First-principles data

K2AgIrCl6 in P-3m1 was studied in DFT-HSE06, where its calculated E_g (direct) equals 3.590 eV.
Within DFT-r2SCAN, MgZn2As2 in P-3m1, trigonal (constrained to the MgZn2P2 lattice) is found to have a calculated E_g (direct) of 1.582 eV.
Within DFT-r2SCAN, ScInAl2N4 in C2/m, monoclinic (+2% equibiaxial strain in (001)) is found to have a calculated E_g (direct) of 2.401 eV.
Within DD-r2SCANH, Na2PbZnF6 in Fm-3m is found to have a calculated E_g (direct) of 7.792 eV.
RbKAuBi in P2_1/m, monoclinic was studied in rev-vdW-DF2, where its calculated E_g (direct) equals 0.977 eV.
Within DFT-HSE06, wurtzite gallium(III) phosphide (+1.5% equibiaxial strain in (11-20), other strain components zero) is found to have a calculated E_g (direct) of 2.128 eV. Experiment gives GaP (P63mc) a band gap of 2.19 eV (nanostructure, film, 10 K, photoluminescence excitation).
Hf2GeN4 in I-42d, tetragonal (+2.4% strain along [001], no Poisson relaxation) was studied in DD-RSH-CAM, where its calculated E_g (direct) equals 3.249 eV.
Within optB86b-vdW+U, BaHfSiO5 in C2/c is found to have a calculated E_g (direct) of 4.503 eV.
AlBP2 in P-4m2, tetragonal (+1% equibiaxial strain in (001)) was studied in DFT-PBEsol, where its calculated E_g (direct) equals 0.585 eV.
K4TeSe in P4/mmm, tetragonal was studied in DFT-HSE06, where its calculated E_g (direct) equals 2.863 eV.
Within r2SCAN+D4, strontium zinc oxide (SrZnO2) in R-3m, rhombohedral is found to have a calculated E_g (direct) of 3.338 eV. Experimentally, SrZnO2 (Pnma) has a band gap of 3.95 eV (nanostructure, optical absorption edge).
Within HSE06+D3, 3R-molybdenum diselenide is found to have a calculated E_g (direct) of 2.020 eV. As measured, MoSe2 (P63/mmc) has a smallest direct gap of 1.55 eV (single crystal, 300 K, A exciton transition energy, exciton binding not added, piezoreflectance).
RbNaCdSnS4 in I-4, tetragonal was studied in SCAN, where its calculated E_g (direct) equals 2.370 eV.
NaLi2F3 in I4/mmm, tetragonal was studied in DD-r2SCANH, where its calculated E_g (direct) equals 12.43 eV.
Mg3Nb2O8 in C2/m, monoclinic (under uniaxial strain of -4.5% in the [001] direction) was studied in MVS, where its calculated E_g (direct) equals 5.156 eV.
SnHfS2Se2 in P3m1 (on the lattice of SnPtS2Se2) was studied in HISS, where its calculated E_g (direct) equals 2.208 eV.